First-principles data

[DFT (PBEsol)] cubic BaZrO3 [Pm-3m], -2.4% uniaxial strain along [110]: mean high-frequency relative permittivity = 4.950 [observed: unstrained BaZrO3 (Pm-3m): electronic permittivity 4]
[DFT (PBEsol)] SiGe₃O₈ [C2, No. 5], uniaxial [010] strain of +1%: cell volume per atom = 14.8 Å³/atom
[DFT (PBE)] Hf₂TiN₃ [C2/c, No. 15]: calculated energy band gap = 0.00 eV
[PET-OMat-S (machine-learned potential)] Ti₂IrNiSi₄ [Pm, No. 6]: incompressibility = 156 GPa
[r2SCAN meta-GGA] CdZn₃Se₃Te [Cm, No. 8], uniaxial [010] strain of -3.6%: calculated energy band gap = 0.65 eV
[DFT (PBEsol)] Sn₂CGe [P4̄m2, No. 115], 4 GPa: D(E) averaged from about 0.2 eV below to about 0.2 eV above EF = 0.167 states/eV per atom, ⟨vF⟩ = 3.983 10⁵ m/s
[rigid-ion Morse (force field)] Cu2O [Pn-3m], +1.5% biaxial strain in the (001) plane: lowest ω_opt(Γ) (< 0 if imaginary) = -50.27 1/cm
[DFT (PBEsol)] InGa5PSb5 [Pmm2]: heat of formation = -0.11 eV per atom
[HSE06 hybrid DFT] lead monoselenide [P6₃/mmc, No. 194]: calculated direct gap Eg,dir = 1.761 eV [observed: PbSe (rocksalt, Fm-3m): smallest direct gap 0.29 eV (300 K)]
[HSE06 hybrid DFT] TiZr₂O₆ [C222, No. 21]: calculated direct gap Eg,dir = 5.988 eV
[DFT (PBE)] HfAl [P6̄m2, No. 187]: lowest ω_opt(Γ) (< 0 if imaginary) = 149.8 1/cm
[DFT-LDA] LuNbO₂Se₂ [P4̄m2, No. 115], 2 GPa: lattice constant a = 3.482 angstrom, c-axis lattice parameter = 8.815 angstrom, theoretical density = 7.112 g cm⁻³, avg. NN distance rNN = 2.235 angstrom, shortest Se–X distance (X in the first shell) = 2.417 angstrom, distance from Se to its farthest first-shell neighbor = 2.417 angstrom
[r2SCAN+rVV10] HfSSe [C2/m, No. 12], 4.5 GPa: lowest ω_opt(Γ) (< 0 if imaginary) = 60.81 1/cm
[DFT (PBE)] SrBaTi₂O₆ [Amm2, No. 38]: me* = 0.75 m0
[DFT (PBEsol)] MnP-type iron(III) phosphide: D(E) averaged from about 0.2 eV below to about 0.2 eV above EF = 0.285 states/eV per atom, largest on-site spin moment = 0.580 μB [observed: ordered moment 0.46 μB (MnP-type orthorhombic, helimagnetic, for Fe, neutron diffraction)]
[DFT (PBEsol)] TaTe2 [P63/mmc]: D(E) averaged from about 0.2 eV below to about 0.2 eV above EF = 0.745 states/eV per atom